Compound	Space group	Case	Functional	Remark	Result	measured
cubic cadmium sulfide	F-43m	-	PET-OMat-S+D3(BJ) (machine-learned potential)	-	VRH shear modulus G 16.98 GPa; Hill-averaged Young's modulus 46.39 GPa; C11 70.25 GPa; C12 51.46 GPa; C44 25.23 GPa; Poisson's ratio (Voigt–Reuss–Hill average) 0.366	CdS (P63mc): shear modulus = 15 GPa, Poisson's ratio = 0.364 (isotropic average of measured elastic constants); CdS (hexagonal, P63mc): Young's modulus = 42 GPa (293 K, polycrystal average from single-crystal data)
Cd4ZnTe5	Imm2	-3% biaxial strain in the (001) plane, other dimensions held	HSE06@PBE	-	calculated lowest direct bandgap 1.615 eV	Cd0.8Zn0.2Te (alloy, F-43m): optical gap = 1.57 eV (300 K, transmission cut-on energy, optical transmission)
In6PAs5	Cm	-4.5% biaxial strain in the (100) plane	DFT (r2SCAN)	-	longest As–neighbour distance in the first coordination sphere 2.616 angstrom; lattice strain Δd/d_0 of the (100) planes 4.756 %	-
InPtAgGa	F-43m	on the lattice of MgPtAgGa	DFT (PBE)	-	density of states N(E) averaged over approximately E_F ± 0.2 eV 0.291 states/eV per atom; mean magnitude of the group velocity on the Fermi surface 7.647 10⁵ m/s	-
Sc3LaN4	Cmmm	Cmmm order	DFT (PBE)	-	V/N 13.3 Å^3/atom	-
Si4C3Ge	Cm	-	SCAN	-	calculated E_gap 0.00 eV	-
SnI4 (tin(IV) iodide)	P-43m	-	hybrid DFT (HSE06)	-	calculated lowest direct bandgap 1.862 eV	SnI4 (Pa-3): optical gap = 2.6 eV (film, UV-vis absorption)
MnKP	P4/nmm	+1.5% biaxial strain in the (001) plane	PET-OMat-S (machine-learned potential)	not the ground state	V/N 26.2 Å^3/atom	unstrained MnKP (P4/nmm): volume = 23.36 Å³/atom (diffraction)
SrGa2Se4	Cccm	+2.4% biaxial strain in the (010) plane	DFT (r2SCAN)	-	V/N 28.2 Å^3/atom	-
AlHfCaSrO6	F-43m	-	PET-OMat-S (machine-learned potential)	-	V/N 12.4 Å^3/atom	-
SbTe4	P4/mcc	-	WC	doubtful	density of states N(E) averaged over approximately E_F ± 0.2 eV 0.362 states/eV per atom	-
Pd2Si (palladium silicide)	P63/mmc	at 10 GPa	SCAN	-	density of states N(E) averaged over approximately E_F ± 0.2 eV 0.412 states/eV per atom	-
Ga3AlP2Sb2	Pmm2	-	PET-OMAD-S (machine-learned potential)	-	V/N 24.1 Å^3/atom	-
TlCo6InO8	I4/m	-	PBE+U	-	lattice parameter a 6.666 angstrom; c 9.395 angstrom	-
FeNiB	Ima2	+3.6% biaxial strain in the (001) plane, other dimensions held	DFT (PBE)	-	density of states N(E) averaged over approximately E_F ± 0.2 eV 0.710 states/eV per atom; spin polarization ratio near the Fermi energy -54.76 %; highest spin moment of any atom 2.280 μB; ΔE vs. the undeformed cell 33.65 meV/atom; average of the two in-plane principal stresses (tension taken as positive) 15.55 GPa	-
AlInYN3	P21	-	PBE0	-	calculated lowest direct bandgap 4.059 eV	-
L1₂-ordered AgPt3	-	-	PET-OMAD-S (machine-learned potential)	-	formation energy from the elements 0.03 eV per atom	-
InBiPbTe4	I-4m2	-	DFT (r2SCAN)	-	D_calc 6.952 g/cm³; mean distance to the closest neighbouring atom 3.013 angstrom; lattice parameter a 6.325 angstrom; c 12.44 angstrom; avg. NN distance at the In site (2 neighbors) 2.911 angstrom	-
NaS (sodium disulfide)	F-43m	-	SevenNet-l3i5 (machine-learned potential)	-	formation energy from the elements -0.21 eV per atom	Na2S2 (P-62m): formation enthalpy = -94.9 kcal/mol (298 K)
ordered WSe0.5Te1.5	Imm2	Imm2 order with 29% unlike pairs	rev-vdW-DF2	-	V/N 24.3 Å^3/atom	-
BC8 silicon	-	-	MACE-MPA-0 (machine-learned potential)	-	V/N 18.4 Å^3/atom	volume = 18.26 Å³/atom (diffraction)
K6Si2O7	P21/c	+4.5% biaxial strain in the (100) plane, other dimensions held	DFT (PBE)	-	ΔE vs. the undeformed cell 18.35 meV/atom; average of the two in-plane principal stresses (tension taken as positive) 3.514 GPa	-
ordered KCd0.5Zn0.5Bi	P-6m2	-	DFT (r2SCAN)	doubtful	VRH shear modulus G 13.55 GPa; Hill-averaged Young's modulus 33.51 GPa; C11 63.56 GPa; C12 27.35 GPa; C13 6.17 GPa; C33 21.15 GPa	-
CuAlCr4S8	F-43m	-1.5% biaxial strain in the (001) plane	PBE0	-	highest spin moment of any atom 2.808 μB	unstrained CuAlCr4S8 (F-43m): ordered moment = 2.2 μB (for Cr, 2 K, powder neutron diffraction)
Zn4Se3S	Pm-3m	-	DFT (PBEsol)	-	wavenumber of the lowest-lying optical phonon at the Brillouin zone centre (negative if imaginary) -182.9 cm-1	-
SnTi2Ba3O9	Cmmm	+1.12% shear strain between [010] and [100]	PBE+U	doubtful	directionally averaged hole effective mass (harmonic mean) 1.167 m_0	-
Mn2Sb2Al2O9	Pbam	-	PBE+U	-	magnetic moment per atom 0.53 μB per atom	-
GeSiO4	P21	at 2 GPa	DFT (r2SCAN)	-	V/N 14.3 Å^3/atom	-
Mg2SeSO8	Amm2	-	PBEsol+U	-	calculated lowest direct bandgap 3.458 eV	-
ordered In0.5Ga0.5Sb0.5As0.5	R3m	-	MACE-MPA-0 (machine-learned potential)	-	formation energy from the elements -0.21 eV per atom	-
Zr3SSe5	P3m1	-	DFT (PBEsol)	doubtful: the gap is so narrow that the bands may be crossed or inverted	calculated lowest direct bandgap 0.812 eV	-
Pd3Ti3GeSi2	P-62m	-	SCAN	doubtful: it includes the strain energy of another functional's geometry	formation energy from the elements -0.86 eV per atom	-